Br1 Cr1 O1 (Pmmn, orthorhombic), compare: mixture; RPBE; GGA-RPBE atomic volume 22.07 Å^3/atom; RPBE formation energy -1.340 eV atom⁻¹; largest magnetic moment on any atom in GGA-RPBE 2.47 μB [experiment: volume = 17.40 Å³/atom (diffraction)]